Simulation summary

When CuV₂O₆ (space group P-1, No. 2) is calculated with HSE06, the mean atomic volume is 13.1 Å³ per atom. We ran HSE06 on B3 MgTe and found that its calculated smallest direct gap is 3.33 eV and its calculated electronic band gap E_g with SOC included is 3.04 eV. As measured, it has a band gap of 3.5 eV (quoted in the Experimental column of Table 1). When BaY₂NiO₅ (space group Immm, No. 71) is calculated with r2SCAN+U, the ΔH_f is -3.13 eV per atom. We ran diffusion Monte Carlo on cohesion (with LDA's fixed nodes) on γ-P₃N₅ and found that its E_coh (DMC) is 4.57 eV per atom. We ran r2SCAN+rVV10 on Sm₂CuS (space group Cmcm, No. 63) and found that its ΔH_f is -1.27 eV per atom. We ran r2SCAN on YBiO₄ (space group P2/c, No. 13) and found that its ΔH_f is -2.21 eV per atom. We ran r2SCANh on γ-CuI (space group F-43m) and found that its magnetic moment per atom is 0.00 μB per atom. We ran PBEsol+DMFT at 600 K with a fixed double counting on Mn2Fe7 (space group P-3m1) and found that its proportion of states on the magnetic ions at the poorer edge of the DMFT band gap, defined as 0 if the gap is absent or set by a broad band is 0.00 % and its DMFT average long-lived local moment per Mn atom is 3.08 μB. When Sb2AsS2 (space group C2/m) is calculated with HSE06, the calculated smallest direct gap is 0.85 eV. When Ca₂TiWO₆ (space group P2₁/c, No. 14) is calculated with r2SCAN+U, the magnetic moment per atom is 0.00 μB per atom. We ran r2SCAN+U on scheelite-type BaMoO₄ and found that its shear elastic modulus is 26 GPa and its elastic modulus is 68 GPa. We ran HSE06 on BaAl₄S₇ (space group Pmn2₁, No. 31) and found that its calculated smallest direct gap is 4.38 eV, its calculated density is 2.81 g cm⁻³ and its ΔE vs. competing phases is 11 meV per atom. When the (001) facet of LiYAsH (space group P4/nmm, No. 129) is calculated with r2SCAN+rVV10, the vacuum work function is 3.37 eV. We ran PBE0 on orthorhombic LiMnO₂ and found that its ΔH_f is -2.06 eV per atom. As measured, it has a formation enthalpy of -839.4 kJ/mol (powder, 300 K). We ran r2SCAN on Sc₂TeS₂ (space group Immm, No. 71) and found that its calculated density is 3.71 g cm⁻³, its ΔE vs. competing phases is 20 meV per atom and its cohesion energy is 5.17 eV per atom. We ran r2SCAN on Cs₂PBr₅ (space group I4mm, No. 107) and found that its mean atomic volume is 39.4 Å³ per atom. When MgHgZn₂S₄ (space group I-42m, No. 121) is calculated with r2SCAN, the magnetic moment per atom is 0.00 μB per atom. We ran r2SCAN+U on NiAsO3 (space group P1) and found that its magnetic moment per atom is 0.00 μB per atom. We ran r2SCAN+rVV10 on Cs₂LiVO₄ (space group Cmc2₁, No. 36) and found that its calculated density is 4.38 g cm⁻³, its ΔE vs. competing phases is -27 meV per atom and its cohesion energy is 4.93 eV per atom. We ran AMSET (on r2SCAN's bands) on GeSi₃ (space group P-4m2, No. 115) and found that its electron drift mobility in the PV cell is 9146.5 cm² V⁻¹ s⁻¹ and its μ_p in the cell is 2876.4 cm² V⁻¹ s⁻¹. When Na2Cu5Si4O14 (space group P-1) is calculated with r2SCAN+U+rVV10, the shear elastic modulus is 47 GPa and the elastic modulus is 119 GPa. We ran r2SCAN+DMFT at 600 K with a fixed double counting, paramagnetic on Hf2NbAl (space group Fm-3m) (double counting: fixed, bands: r2scan, kelvin: 600) and found that its calculated paramagnetic-phase band gap from dynamical mean-field theory is 0.0 eV, its DMFT mass enhancement 1/Z is 1.06, its γ per formula unit (DMFT) is 8.0 mJ/(mol K²), its DMFT long-time local moment along one axis in the paramagnetic state, maximum over sites is 0.18 μB and its maximum DMFT instantaneous local moment √⟨m_z²⟩ is 1.65 μB. When the (10-12) facet of Ho₃CuGeS₇ (space group P6₃, No. 173) is calculated with r2SCAN, the surface energy is 0.77 J m⁻². When Y(NO₃)₃ (space group R3, No. 146) is calculated with r2SCAN, the calculated band gap is 4.36 eV. When Li3LaAs2 (space group P-3m1) is calculated with HSE06, the mean atomic volume is 19.1 Å³ per atom. When inverse Heusler Mn₂RuSi is calculated with r2SCAN, the ΔH_f is -0.37 eV per atom. We ran r2SCAN+rVV10 on the (010) facet of Mg₂CdTe₃ (space group Cc, No. 9) and found that its IP is 6.00 eV. When the (100) facet of MgZn₃S₄ (space group P-43m, No. 215) is calculated with r2SCAN, the surface energy is 0.75 J m⁻². When Tl₂WCl₆ (space group I4/mmm, No. 139) is calculated with r2SCAN, the shear elastic modulus is 8 GPa and the elastic modulus is 22 GPa. We ran r2SCAN on the (001) facet of ScIrO₄ (space group P2₁/c, No. 14) and found that its surface energy is 1.33 J m⁻². When Al2VTe4 (space group P-3m1) (double counting: fixed, bands: r2scan, kelvin: 600) is calculated with r2SCAN+DMFT at 600 K with a fixed double counting, the proportion of states on the magnetic ions at the poorer edge of the DMFT band gap, defined as 0 if the gap is absent or set by a broad band is 43 %. When BaSrAl₄O₈ (space group P2₁, No. 4) is calculated with r2SCAN, the shear elastic modulus is 46 GPa and the elastic modulus is 116 GPa.